Simulation summary

Compound	Symmetry	Case	experimental value	Method	Remark	Result
NbS4Se4W3	P-6m2	-2% isotropic strain within the (0001) plane	-	r²SCAN+D3(BJ)	-	perpendicular strain ε⊥ along the (0001) normal 0.821 %
TiCu4	I4/m	-	-	mBEEF	-	electronic density of states near the Fermi level (within about 0.2 eV) 0.478 states/eV per atom
C12H12S4	P21/c	at 6 GPa	C12H12S4 (P21/c) at ambient pressure: volume = 10.66 Å³/atom (296 K, diffraction)	rVV10	doubtful: the cell isn't fully relaxed	average volume per atom 8 Å3/atom
Sc3Ir2Zn	P4/mmm	-	-	GGA-PBEsol	-	average volume per atom 17 Å3/atom
STl	I4/mcm	fixed TlSe cell	unstrained STl (tetragonal, I4/mcm): hole mass = 0.11 m_e (density-of-states)	GGA-PBEsol	-	direction-averaged hole mass mh (harmonic mean) 0.622 m₀
Bi2LaMg	I4/mmm	-	-	GGA-PBEsol	-	ΔEf -0.6 eV per atom
Ag2HgSeSiTe3	P1	-	-	r²SCAN	doubtful	direction-averaged hole mass mh (harmonic mean) 0.450 m₀
LaMg2Rh	Cmcm	-	-	PET-MAD-S 1.6 (machine-learned potential)	-	modulus of rigidity (Hill average) 25.44 GPa; Hill-averaged Young's modulus 65.05 GPa; νH 0.279; polycrystalline longitudinal elastic wave velocity vl 3.954 km s⁻¹; polycrystalline shear wave velocity 2.191 km s⁻¹; ΘD (elastic) 256.4 K
Pt4Sc3Zn2	C2/m	-	-	HSE	-	electronic density of states near the Fermi level (within about 0.2 eV) 0.333 states/eV per atom
TiCuSi	P63/mmc	-	-	HSE12s	-	elastic stiffness constant C33 231.1 GPa; elastic stiffness constant C44 90.75 GPa; νH 0.264; polycrystalline longitudinal elastic wave velocity vl 6.961 km s⁻¹; polycrystalline shear wave velocity 3.941 km s⁻¹; ΘD (elastic) 547.5 K
cinnabar (HgS)	-	-1.5% isotropic strain within the (11-20) plane	unstrained HgS (P3221): volume = 23.55 Å³/atom (diffraction)	rev-vdW-DF2	-	average volume per atom 24 Å3/atom
C18H8N4O2	C2/m	at p = 0.5 GPa	-	HSE06+D3	doubtful	direction-averaged hole mass mh (harmonic mean) 1.774 m₀
CoS6Ti3	R-3	-	-	MACE-MPA-0 (machine-learned potential)	-	ΔEf -1.2 eV per atom
Al4InP2Sb3	Imm2	uniaxial [001] strain of -0.75%	-	vdW-DF2	-	electron effective mass m* 0.06 m₀
double perovskite La2NaO6Ta	-	+1.6% isotropic strain within the (100) plane	-	r²SCAN	-	lattice parameter along the a axis 5.661 Å; cell parameter along the b axis 6.066 Å; unit-cell edge length c 10.04 Å; calculated density 6.779 g/cm^3; average distance from each atom to its closest neighbor 2.111 Å; shortest La–X distance (X in the first shell) 2.376 Å
D022 InPd3	-	-	-	SOGGA	-	589 nm reflectivity 63.07 %; refractive index at 589 nm 2.454; extinction coefficient at 589 nm 3.828; refractive index at 193 nm 1.419; extinction coefficient at 193 nm 1.400